formula; symmetry; system; method; remark; result; measured
Ga2In6As5Sb3; #6; Sn-for-As substitution (site 3 of 5), 1 of 10 replaced; r²SCAN; -; "lattice constant a 8.682 Å; lattice constant b 4.374 Å; lattice constant c 12.54 Å; mean distance from the doped site to its 4 nearest neighbours 2.793 Å; change in volume per atom 1.142 %"; -
TiCuGe; #186; -; r²SCAN; -; formation energy -0.43 eV per atom; -
Cs2IBr3F2; I4mm; -; LDA; -; calculated band gap 1.32 eV; -
GaNiPt4; #65; -; PBEsol+DMFT; -; calculated band gap 0.00 eV; -
SrAsP2; P-1; -; HSE06; -; formation energy -0.69 eV per atom; -
YCuAs2; I4/mmm; -; PBEsol; -; "elastic constant C33 144.5 GPa; elastic constant C44 60.94 GPa; Poisson's ratio (Hill average) 0.249; longitudinal speed of sound in a polycrystal 5.108 km/s; transverse speed of sound in a polycrystal 2.952 km/s; elastic Debye temperature 371.5 K"; YCuAs2 (P4/nmm): Debye temperature = 265 K (polycrystal, calorimetric, heat-pulse calorimetry)
V3W3N4; P4mm; (110) surface, 6.1 Å film; r²SCAN; -; "mean distance to the nearest neighbour 2.012 Å; distance between the film's outermost nuclei 5.446 Å; shortest distance between two atoms 1.872 Å"; -
Al2Ni2PtCoMn2; #115; neutral antisite Mn on the Co sublattice, 32-atom host supercell, chemical potentials taken from the elemental phases; r²SCAN; doubtful: it includes the strain energy of another functional's geometry; formation energy 1.36 eV; -